DFT results

GGA-PBEsol predicts that Cs2N3Br [No. 127] has a bulk elastic modulus of 16 GPa.

r2SCAN meta-GGA gives Zr3N4 [No. 166] an atomic volume of 12 Å³ per atom. In experiments on Zr3N4 (I-43d), the volume is 10.94 Å³/atom (diffraction).

HSEsol+SOC gives BaPtNiAs2 [I-4m2] an atomic volume of 21 Å³ per atom.

PET-MAD-S 1.6 (machine-learned potential) gives NbWV2Ge2 [No. 99] (remark: without LO-TO splitting) a top zone-centre optical mode of 324 cm-1.

HSE06 hybrid DFT predicts that TaZn3 [No. 187] (with the lattice vectors of TaAu3) has a DOS near EF (about ±0.2 eV) of 0.431 states/eV per atom and an average electron speed at the Fermi level of 5.805 10⁵ m/s.

GGA-PBEsol predicts that Sr2Sc3InO8 [No. 8] has an electron band mass of 0.99 m_e.

DFT-LDA gives Sr6AgN [No. 12] a frequency of the lowest Γ-point optical mode (negative values denote imaginary frequencies) of 45.88 cm-1.

PET-OMat-S (machine-learned potential) gives Al (uniaxially strained by -2.4% along [111]) an E_strain of 2.497 meV/atom and a tension-positive uniaxial stress of -2.001 GPa.

GGA-PBEsol gives Fe4Al3 [No. 139] (uniaxially strained by +4.5% along [001]) a DOS near EF (about ±0.2 eV) of 0.696 states/eV per atom, a spin polarization P close to the Fermi level of -8.68 %, a largest atomic spin magnetic moment of 1.955 Bohr magnetons, an E_strain of 4.790 meV/atom and a tension-positive uniaxial stress of 2.871 GPa.

r2SCAN meta-GGA gives GeSi2 [No. 141] a frequency of the lowest Γ-point optical mode (negative values denote imaginary frequencies) of 111.8 cm-1, a lattice thermal conductivity (κxx + κyy + κzz)/3 at 300 K of 71.77 W m⁻¹ K⁻¹, a κ_lat ⊥ c at 300 K of 80.86 W m⁻¹ K⁻¹ and a mean κ_lat of the monoisotopic crystal at T = 300 K of 84.24 W m⁻¹ K⁻¹.

r2SCAN+rVV10 predicts that PbBrI [No. 11] (biaxially strained by -2% in the (100) plane) has an E_strain of 2.794 meV/atom and a mean in-plane stress σ∥ (positive = tensile) of -0.579 GPa.

PBEsol+DMFT predicts that tetragonal Heusler FeRh2Sn has a computed band gap Eg of 0.0 eV.

PET-OMat-S (machine-learned potential) gives beta-Ti3Au [No. 223] a formation energy per atom of -0.4 eV atom⁻¹.

GGA-PBEsol gives InB3P2Sb2 [No. 156] a DOS near EF (about ±0.2 eV) of 0.149 states/eV per atom, a shear modulus (VRH average) of 56.34 GPa, a Young's modulus (Voigt–Reuss–Hill average) of 141.4 GPa, a single-crystal elastic constant C11 of 159.1 GPa, a single-crystal elastic constant C12 of 70.15 GPa and a single-crystal elastic constant C13 of 39.93 GPa.

PET-OMAD-S+D3(BJ) (machine-learned potential) predicts that Al2InGa2As5 [No. 8] (+2.4% biaxial strain in (010), no Poisson relaxation) has an E_strain of 12.78 meV/atom and a mean in-plane stress σ∥ (positive = tensile) of 3.500 GPa.

r2SCAN meta-GGA predicts that Cu3Au-type Pt3In (biaxially strained by -0.8% in the (111) plane) has an atomic volume of 16 Å³ per atom. Measurements on unstrained Pt3In (Pm-3m) find a volume of 15.86 Å³/atom (diffraction).

rVV10 gives GeAsSe [No. 52] (biaxially strained by -3% in the (001) plane) an E_strain of 12.90 meV/atom and a mean in-plane stress σ∥ (positive = tensile) of -2.712 GPa.

HSE06 hybrid DFT gives CdScAu2Si2 [P-6m2] an atomic volume of 18 Å³ per atom.

r2SCAN meta-GGA predicts that Fe3PbSb2 [No. 187] has a net magnetic moment μ of 1.4 μ_B/atom.

r2SCANh predicts that TiPdPb [No. 216] (with the lattice vectors of TiPdSn) has a computed minimum direct energy gap of 1.698 eV.

r2SCAN+D3(BJ)-ATM gives SrPtAs2O8 [C2/m] a one-third of the trace of the high-frequency dielectric tensor of 3.834 and a long-wavelength index of refraction (isotropic average) of 1.958.

HSE06 hybrid DFT gives MgZnSn [No. 186] a DOS near EF (about ±0.2 eV) of 0.232 states/eV per atom.

r2SCAN meta-GGA gives HfPdZnSi2 [No. 119] a DOS near EF (about ±0.2 eV) of 0.229 states/eV per atom, an orientationally averaged unscreened plasma frequency of 3.019 eV, an intraband plasma frequency ωp (E ∥ ab) of 3.192 eV, an ωp ∥ c of 2.639 eV, a ρ0λ averaged over transport directions of 31.15 10⁻¹⁶ Ω m² and a product of resistivity and electron mean free path in the ab plane of 27.80 10⁻¹⁶ Ω m².

r2SCAN+D3(BJ) predicts that Ta2Se [P4/nmm] (+2% biaxial strain in the (001) plane) (remark: without LO-TO splitting) has a top zone-centre optical mode of 222 cm-1.